First-principles data

Formula; Space group; Case; expt.; Functional; Remark; Result
Si4GeC3; No. 215; boron-on-germanium substitution (B_Ge), 1-in-4 replacement; -; PET-OMAD-S (machine-learned potential); -; energy of substitution -2.05 eV
Hf2N2O; No. 139; (101) face, 7.4-Å-thick slab; -; SevenNet-l3i5+D3(BJ) (machine-learned potential); -; surface energy per unit area 1.10 J/m2
minium (Pb3O4); -; -; volume 18.20 Å³/atom (293 K, diffraction); DFT (r2SCAN); -; V/N 18.8 A^3/atom
chalcopyrite CuGaSe2; -; (110) face, 4.0-Å-thick slab; CuGaSe2 (I-42d): electron affinity 4 eV; DFT (PBEsol); -; E_vac − E_CBM 3.69 eV
GeSc2SeTe3; No. 44; (100) face, 5.7-Å-thick slab; -; DFT (PBEsol); -; calculated band gap 0.61 eV
ZrTiSnSe6; -; isolated sheet; -; DFT (PBEsol); -; E_vac − E_CBM 5.39 eV
Si3Ge5; P-43m; neutral Si interstitial, 32-atom cell, Si-rich; -; DFT (PBEsol); doubtful: it includes the strain energy of another functional's geometry; ΔE_f 3.53 eV
HfNbW2C3; No. 160; molybdenum-on-niobium substitution (Mo_Nb), 1-in-4 replacement; -; DFT (PBE); -; DOS within ~0.4 eV of E_F 0.337 states/eV per atom
ordered Sn0.25Si0.75C; No. 215; aluminum-on-tin substitution (Al_Sn), 1-in-4 replacement; -; DFT (PBEsol); -; energy of substitution -0.89 eV
WHfTi2O8; No. 3; -; -; DFT (PBEsol); -; V/N 12.3 A^3/atom
hP12-WB2; No. 194; neutral boron vacancy (V_B) (site 2 of 3), 48-atom simulation cell; -; DFT (PBE); -; "average outward displacement of the defect's nearest neighbors -0.053 Å; greatest distance moved by any host atom 0.053 Å"
InAl5N6; No. 156; -; -; HSE06@PBE; -; "calculated largest energy gap near the Fermi level 2.638 eV; calculated gap between the highest occupied and lowest unoccupied levels 2.638 eV"
TaVW2O11; R3m; -; -; PET-MAD-S 1.6+D3(BJ) (machine-learned potential); -; frequency of the highest optical mode at Γ in the computed cell 1059 cm⁻¹
Hf2ZrSSe5; Cm; sheet, 2 layers; -; rev-vdW-DF2; -; E_vac − E_CBM 5.27 eV
Au2O3; Fdd2; Cl substituting for O (2-fold site), 1 in 18; -; DFT (PBEsol); doubtful; energy of substitution 0.93 eV
wurtzite GaP; No. 186; (10-10) face, 6.7-Å-thick slab; GaP (F-43m): ionisation energy 6.01 eV; PBE+D3(BJ); -; E_vac − E_VBM 5.36 eV
Ga4AlAs5; Cm; neutral As interstitial, 30-atom cell; -; DFT-LDA; -; greatest distance moved by any host atom 1.260 Å
BiSb3Se3Te3; No. 8; neutral selenium vacancy (V_Se) (next to 3 Sb), 30-atom supercell, elemental reference states; -; PET-OMat-S+D3(BJ) (machine-learned potential); -; ΔE_f 1.78 eV
simple cubic Ge; -; (111) face, 6.2-Å-thick slab; Ge (Fd-3m): surface energy 1.06 J/m² ((111) face); DFT (PBEsol); -; surface energy per unit area 1.04 J/m2
ordered In0.8Al0.2Sb; No. 160; -; -; PET-OMat-S (machine-learned potential); -; elastic tensor component C44 15.90 GPa
ScInAlN3; No. 156; (11-20) face, 9.4-Å-thick slab; -; DFT (PBEsol); -; E_vac − E_VBM 4.24 eV
ordered Hf0.75Zr0.25Se2; No. 164; -; -; DFT (PBE); -; "calculated largest energy gap near the Fermi level 0.244 eV; calculated gap between the highest occupied and lowest unoccupied levels 0.244 eV"
CoAl; No. 194; (10-10) face, 4.6-Å-thick slab; -; DFT (PBEsol); doubtful: the cells may differ in a second way, such as a distortion that only some of them made, so their differences needn't come from the stated change; net magnetic moment μ 0.24 Bohr magnetons per atom
Mn3Ge; No. 194; -; ordered moment 2 μB (hexagonal, for Mn, neutron diffraction); DFT (PBEsol); -; "DOS within ~0.2 eV of E_F 1.152 states/eV per atom; electron spin polarization in an energy window around E_F 46.71 %; largest atomic spin magnetic moment 1.421 μB"
ordered Sn0.5Ge0.25Si0.25O2; No. 65; gallium-on-germanium substitution (Ga_Ge), 1-in-4 replacement; -; DFT (r2SCAN); -; "lattice constant a 6.365 Å; b 6.480 Å; c 6.025 Å; mean distance between the dopant and its 6 nearest neighbours 1.998 Å; relative variation of the volume per atom 0.637 %"
rock-salt ScBi; No. 225; (001) face, 5.9-Å-thick slab; -; PET-OMat-S (machine-learned potential); -; surface energy per unit area 0.44 J/m2
ordered Hf0.5Zr1.5NbN3; No. 187; neutral nitrogen vacancy (V_N) (site 1 of 3), 48-atom simulation cell; -; DFT (PBEsol); -; DOS within ~0.4 eV of E_F 0.345 states/eV per atom
Ba3HfTi2O9; No. 35; neutral oxygen vacancy (V_O) (next to 1 Hf and 1 Ti), 30-atom simulation cell; -; optB88-vdW; doubtful: the moment doesn't fit the electron count, so bands are partly filled on this k-mesh; "total magnetization of the cell 1.047 μB; largest atomic spin magnetic moment 0.303 μB"
ZnBi; Pbca; -; -; DFT (PBE); -; "lattice constant a 6.524 Å; b 8.118 Å; c 8.476 Å; D_calc 8.118 g/cc; mean nearest-neighbour (NN) spacing 2.749 Å; shortest interatomic contact 2.709 Å"
Pd4ZnAl; No. 31; -; -; PET-MAD-S 1.6 (machine-learned potential); -; "Voigt–Reuss–Hill shear modulus 56.00 GPa; VRH-averaged elastic modulus E 149.6 GPa"
W3Ge2Si4; No. 12; -; -; DFT (PBEsol); doubtful; DOS within ~0.2 eV of E_F 0.128 states/eV per atom
RuCoGeSi; -; (100)-oriented film, around 14 Å in thickness, indices relative to the ordered structure's axes, outermost Ge exchanged for Pd; -; DFT (PBEsol); -; work function φ 4.50 eV